{"formula": "AlPt2", "sg": "Pnma", "xc": "PBE", "calculated band gap [eV]": 0.00}
{"formula": "cristobalite-type BAsO4", "sg": "I-4", "xc": "an optimally tuned hybrid with spin-orbit coupling", "calculated band gap [eV]": 8.77}
{"formula": "TiBaS3", "sg": "P6_3mc", "case": "start: r²SCAN", "observed": "TiBaS3 (hexagonal, P63cm): band gap 0.3 eV (approximate value)", "xc": "GW (G0W0 from r²SCAN)", "calculated band gap [eV]": 0.85}
{"formula": "Na4SiSe4", "sg": "Pnma", "xc": "r²SCANh", "calculated band gap [eV]": 3.38}
{"formula": "TcCoLu2O6", "sg": "P2_1/m", "xc": "r²SCAN+U", "calculated band gap [eV]": 1.65}
{"formula": "TlSrO2Cl", "sg": "C2/m", "xc": "HSE06", "calculated band gap [eV]": 2.90}
{"formula": "RuFeSr2O6", "sg": "C2/m", "xc": "r2SCAN", "calculated band gap [eV]": 0.41}
{"formula": "RuNi2Se6", "sg": "Pbca", "xc": "r2SCAN", "calculated band gap [eV]": 0.23}
{"formula": "Ru3Co4Sc12", "sg": "Immm", "xc": "r2SCAN", "calculated band gap [eV]": 0.00}
{"formula": "ThSrN2", "sg": "R-3m", "xc": "r²SCAN+rVV10", "calculated band gap [eV]": 1.15}
{"formula": "AuHgSCl", "sg": "P2_1/m", "xc": "HSE06", "calculated band gap [eV]": 2.40}
{"formula": "K3SbSe4", "sg": "R3c", "xc": "HSEsol", "calculated band gap [eV]": 2.48}
{"formula": "K2SiP2", "sg": "Ibam", "xc": "HSE06", "calculated band gap [eV]": 1.97}
{"formula": "Hf2ScRbO6", "sg": "P-3m1", "xc": "G0W0 with spin-orbit coupling", "calculated band gap [eV]": 5.76}
{"formula": "Hg4O2BrF", "sg": "Cc", "xc": "HSE06", "calculated band gap [eV]": 2.73}
{"formula": "NiNbSe3", "sg": "C2/m", "xc": "r²SCAN+rVV10", "calculated band gap [eV]": 0.00}
{"formula": "TiMg2Y3S8", "sg": "R-3m", "xc": "r2SCAN", "calculated band gap [eV]": 0.45}
{"formula": "TlBa2NbO6", "sg": "C2/m", "xc": "DD-r²SCANH with spin-orbit coupling", "calculated band gap [eV]": 4.08}
{"formula": "InKRb2F6", "sg": "Fm-3m", "xc": "r2SCAN", "calculated band gap [eV]": 6.27}
{"formula": "FeSiS3", "sg": "R3c", "xc": "r2SCAN", "calculated band gap [eV]": 1.22}
{"formula": "FeSO4", "sg": "Cmcm", "xc": "PBEsol", "calculated band gap [eV]": 0.00}
{"formula": "InTmF6", "sg": "P-6", "xc": "HSE06", "remark": "4f levels left out", "calculated band gap [eV]": 7.29}
{"formula": "Ta2SrK2O7", "sg": "I4/mmm", "observed": "optical gap 3.8 eV (roughly, at an unstated temperature, by diffuse reflectance, on a powder)", "xc": "HSE06", "calculated band gap [eV]": 3.62}
{"formula": "ZrBa2S4", "sg": "I4/mmm", "xc": "PBE", "calculated band gap [eV]": 0.61}